First-principles data

NiCaGeH [#129], +0.5% isotropic strain within the (100) plane / DFT (PBEsol) / c-axis lattice parameter 7.599 Å / theoretical density 4.822 g/cm³ / average distance from each atom to its closest neighbor 2.304 Å / minimum first-shell distance around H 2.286 Å / longest H–neighbour distance in the first coordination sphere 2.292 Å / strain perpendicular to the (100) plane -0.235 %; vs experimental value: unstrained NiCaGeH (P4/nmm): a = 4.004, c = 7.765 Å (diffraction)
NiPdSi<sub>2</sub> [#25] / DFT (PBEsol) / c-axis lattice parameter 14.61 Å / theoretical density 7.235 g/cm³ / average distance from each atom to its closest neighbor 2.343 Å
Ru<sub>2</sub>CaSrO<sub>6</sub> [#121], +1% [100] uniaxial strain / DFT (r2SCAN) / c-axis lattice parameter 7.619 Å / theoretical density 5.966 g/cm³ / average distance from each atom to its closest neighbor 2.059 Å / minimum first-shell distance around Sr 2.500 Å / longest Sr–neighbour distance in the first coordination sphere 3.036 Å / average lateral strain -0.318 %
Zn<sub>5</sub>MgO<sub>6</sub> [#156], -0.8% isotropic strain within the (10-10) plane / DFT (PBE) / c-axis lattice parameter 15.70 Å / theoretical density 5.042 g/cm³ / average distance from each atom to its closest neighbor 1.995 Å / minimum first-shell distance around Mg 1.980 Å / longest Mg–neighbour distance in the first coordination sphere 1.992 Å / strain perpendicular to the (10-10) plane 0.841 %